First-principles data

Task: estimate the r2SCAN meta-GGA result for AlMnP in Pnma.
Answer: net moment 0.0 μB/atom

As measured, Fe (Im-3m) has a saturation moment per atom of 2.22 μB (magnetization).
Q: What does r2SCAN meta-GGA give for A15 Fe in Pm-3n?
A: The net moment is 2.7 μB/atom.

Q: What does r2SCAN meta-GGA give for Hg₃MgRb₂F₁₂ in R3̄m?
A: The net moment is 0.1 μB/atom.

Task: estimate the r2SCAN meta-GGA result for Ti7Bi4 in C2/m.
Answer: net moment 0.0 μB/atom